Crystal; Symmetry; Functional; Formation enthalpy [eV atom⁻¹]; measured
MgB4; Pnma, No. 62; DFT (r2SCAN); -0.17; formation enthalpy = -71.93 kJ/mol, or -0.1491 eV/atom (calorimetry)
Sr5Sn2P6; Pbam, No. 55; r2SCAN+rVV10; -1.05; -
AuInTe2; Ibam, No. 72; r2SCAN+rVV10; -0.27; -
Sc3Co2Ga9; Immm, No. 71; DFT (r2SCAN); -0.48; -
stannite Cu2ZnSiTe4; -; r2SCAN+rVV10; -0.21; -
CoRu3; P63/mmc, No. 194; DFT (LDA); 0.04; -
Y6Mg5Sn; Cmmm, No. 65; DFT (r2SCAN); -0.25; -
Ge3MoO6; C2/c, No. 15; r2SCAN+rVV10; -1.56; -
GaAlSb2; R3m, No. 160; r2SCAN+rVV10; -0.22; -
IOF3; P212121, No. 19; HSE06+D3; -1.20; -
SmPdSb2; P4/nmm; DFT (r2SCAN); -0.92; -
LaCu3Se3; P-31m, No. 162; hybrid DFT (HSE06); -1.00; -